DFT results

Formula & Space group & Case & Functional & Result & lab value \\
\hline
Tl2ZnCl4 & P21 & - & PET-OMat-S (machine-learned potential) & V/N 32.4 Å³/atom & - \\
olivine CoLiPO$_4$ & - & - & LDA & maximum atom-resolved spin moment 2.560 μ_B & ordered moment 3.35 μB (olivine, for Co) \\
cubic SnHgNb$_6$ & Pm$\bar{3}$ & - & MACE-MPA-0 (machine-learned potential) & isotropic shear modulus μ (Hill approximation) 63.69 GPa; Hill Young's modulus E$_H$ 162.8 GPa; single-crystal elastic constant C11 210.5 GPa; single-crystal elastic constant C12 77.67 GPa; single-crystal elastic constant C44 61.93 GPa; Hill-averaged Poisson ratio 0.278 & - \\
orthorhombic SnHgCu$_2$S$_4$ & Pmn2$_1$ & - & PBE & V/N 22.0 Å³/atom & - \\
orthorhombic TiHfSi$_4$ & Amm2 & - & PW91 & V/N 15.6 Å³/atom & - \\
cubic Cs$_3$Sb & - & +1.6% isotropic strain within the (110) plane & PBE & density 4.136 g/cm^3; average nearest-neighbor distance 4.041 Å; min. Sb–1NN distance 4.036 Å; longest Sb–X distance (X = first-shell neighbor) 4.123 Å; strain along the (110) plane normal -0.899 % & unstrained Cs3Sb (cubic, Fm-3m): density 4.4 g/cm³ \\
tetragonal In$_2$NiTa & I4/mmm & - & PW91 & electronic density of states near the Fermi level (within about 0.2 eV) 1.345 states/eV per atom; average v$_F$ 2.041 10⁵ m/s & - \\
orthorhombic Hf$_3$N$_2$O$_3$ & Cmcm & -2.25% uniaxial deformation along [100], cell otherwise fixed & PBEsol & orientationally averaged effective hole mass (harmonic average) 0.844 m0; uniaxial stress (tension positive) -7.847 GPa & - \\